Computed values

Crystal  Symmetry  Case  measured  Functional  Remark  Result
WNbC2  Pmm2, no. 25  +3% strain along [100], no Poisson relaxation  -  r2SCAN meta-GGA  -  DOS near E_F (about ±0.4 eV) 0.518 states/eV per atom; strain-induced change in total energy 23.90 meV atom⁻¹; tension-positive uniaxial stress 22.79 GPa
C4H7I2NS2  Cc, no. 9  -  -  r2SCAN meta-GGA  doubtful  m_e* 8.89 m₀
C16H11ClO  P1, no. 1  [010] axis strained uniaxially by +2.25%  -  rVV10  doubtful  m_e* 6.77 m₀
ZrSnO3  P4mm, no. 99  [110] axis strained uniaxially by +0.5%  -  rSCAN  -  m_e* 0.34 m₀
Nb3KRb2O9  P3m1, no. 156  at a pressure of 12 GPa  -  OFR2  -  median optical excitation energy 5.540 eV
CH4N2S  P21/c, no. 14  at a pressure of 8 GPa  -  r²SCAN+D3(BJ)  doubtful: two programs disagree under rVV10  calculated minimum vertical band gap 3.990 eV
AlSCl  P21/m  -  -  DFT-LDA  -  Hill shear modulus 11.04 GPa; Young's modulus E in the Hill approximation 27.98 GPa; VRH Poisson's ratio 0.267
ZrSi4C5  P3m1, no. 156  -  -  GGA-PBEsol  without LO-TO splitting  ω_max(Γ) 882 1/cm
CoIrV2  R-3m, no. 166  -  -  GGA-PBEsol  not the ground state  magnetization M 0.00 μB/atom
HgBr2  Cmc21, no. 36  -  volume = 32.73 Å³/atom (diffraction)  r²SCAN+D3(BJ)  -  volume 32.2 Å^3/atom
Zn4MgSe2Te3  R3m, no. 160  [11-20] axis strained uniaxially by -2%  -  r2SCAN meta-GGA  -  m_e* 0.14 m₀
Ga3Ni4Mg  R-3m, no. 166  -  -  GGA-PBEsol  -  DOS near E_F (about ±0.2 eV) 0.444 states/eV per atom
SrBi2O6  P-31m  at 7.5 GPa  SrBi2O6 (P-31m) at ambient pressure: a = 5.541, c = 5.34 Å (diffraction)  r2SCAN meta-GGA  -  a-axis lattice constant 5.528 angstrom; c-axis length 5.033 angstrom; ρ 7.499 g/cm^3; mean distance to the closest neighbouring atom 2.136 angstrom
CoPd2Ni5  Cmmm  -  -  PET-OMat-S (machine-learned potential)  without LO-TO splitting  ω_max(Γ) 279 1/cm
TiO2  P63/mmc  -  TiO2 (P42/mnm): volume = 10.40 Å³/atom (diffraction)  MACE-MPA-0 (machine-learned potential)  -  volume 24.9 Å^3/atom
MoCr4N3  P63/mmc, no. 194  -  -  HSE06 hybrid DFT  not the ground state; doubtful  magnetization M 1.25 μB/atom
PdMo  R-3m, no. 166  -  -  optB88-vdW  doubtful: it includes the strain energy of another functional's geometry  energy relative to the Pmma phase 113.3 meV atom⁻¹
CoIr2Ta  Ama2, no. 40  -  -  GGA-PBEsol  -  volume 13.8 Å^3/atom
Hg3Zn2S5  I-4m2  -  -  MS-PBEl  -  E_f -0.33 eV per atom
CdZnMg2O4  P1, no. 1  ordered variant in P1  -  vdW-DF2  -  volume 11.3 Å^3/atom
AuAg2  P-3m1, no. 164  -  -  r²SCAN-L  -  DOS near E_F (about ±0.2 eV) 0.275 states/eV per atom; ⟨v_F⟩ 13.06 10⁵ m/s
AuScBa2O6  Fm-3m, no. 225  -  -  GGA-PBEsol  doubtful  hole effective mass (harmonic mean over directions) 1.215 m₀
ordered SrMg0.5Hg1.5  Cm, no. 8  -  -  HSE06 hybrid DFT  -  volume 29.2 Å^3/atom
Rh2Au  P-3m1  -  -  GGA-PBEsol  -  DOS near E_F (about ±0.2 eV) 1.330 states/eV per atom; ⟨v_F⟩ 3.559 10⁵ m/s
SnZn2SiO6  R3, no. 146  at the lattice parameters of Zn2SnGeO6  -  DFT-LDA  -  calculated minimum vertical band gap 1.597 eV
Hg5SnS3TeSe2  Cm, no. 8  -  -  r2SCAN meta-GGA  -  ρ 8.175 g/cm^3; mean distance to the closest neighbouring atom 2.610 angstrom; a-axis lattice constant 20.80 angstrom; b-axis length 4.039 angstrom; c-axis length 7.591 angstrom; angle β between the conventional lattice vectors a and c 106.7 °
Na2O  P63mc, no. 186  -  Na2O (Fm-3m): cohesive energy = 3.03 eV per atom (heats of formation)  AFQMC  -  cohesion energy 2.945 eV per atom
InPtCu7  Imm2, no. 44  -  -  BLYP  doubtful: it includes the strain energy of another functional's geometry  E_f 0.02 eV per atom
Sc2GeSe  P3m1, no. 156  -  -  OFR2  -  E_f -1.25 eV per atom
Pt12CuMnTa2  I4/mmm, no. 139  +1% (001) biaxial strain  -  SCAN+rVV10  -  DOS near E_F (about ±0.4 eV) 0.563 states/eV per atom; spin polarization near the Fermi level 4.93 %; maximum spin magnetic moment on a single atom 4.181 μ_B
Ga2Sc3N5  C2/m  +3% biaxial strain in the (010) plane  -  HSE06 hybrid DFT  -  calculated minimum vertical band gap 2.818 eV
CoMnO4  P21, no. 4  -  -  rVV10+SOC  doubtful  magnetization M 0.33 μB/atom